crystal  symmetry  theory  remark  formation enthalpy [eV per atom]  measured
Ga5N2PAs2  Imm2, orthorhombic  HSE06  doubtful: it includes the strain energy of another functional's geometry  -0.29  -
Nb2TaS3Se3  Cm, monoclinic  rev-vdW-DF2  -  -1.03  -
AuSn  Immm  HSE06  doubtful: it includes the strain energy of another functional's geometry  -0.04  AuSn (P63/mmc): formation enthalpy = -30.51 kJ/mol (273 K, liquid-metal solution calorimetry)
Ba2Zn7Al  P-4m2  HSE06  doubtful: it includes the strain energy of another functional's geometry  -0.17  -
Zn2Au  Immm, orthorhombic  PBEsol  -  -0.18  -
Mg3Y2Co2  Cmmm  BEEF-vdW  -  -0.13  -
SnNbS2Se2  P-3m1, trigonal  HSE06  doubtful: it includes the strain energy of another functional's geometry  -0.63  -
Ti5In  Cmmm  PBEsol  -  -0.10  -
C4H3RuO4P  Cc  rVV10  -  -0.57  -
Co3LuPu4  I4/mcm, tetragonal  SevenNet-0 (machine-learned potential)  doubtful: it relaxed to a cell whose proportions differ from the given one's by over 8%  0.06  -
CaRbCsH4  Cmcm, orthorhombic  PET-OMat-S (machine-learned potential)  -  -0.35  -
C2HgN2Te2  Cmce  LDA  doubtful: it includes the strain energy of another functional's geometry  0.67  -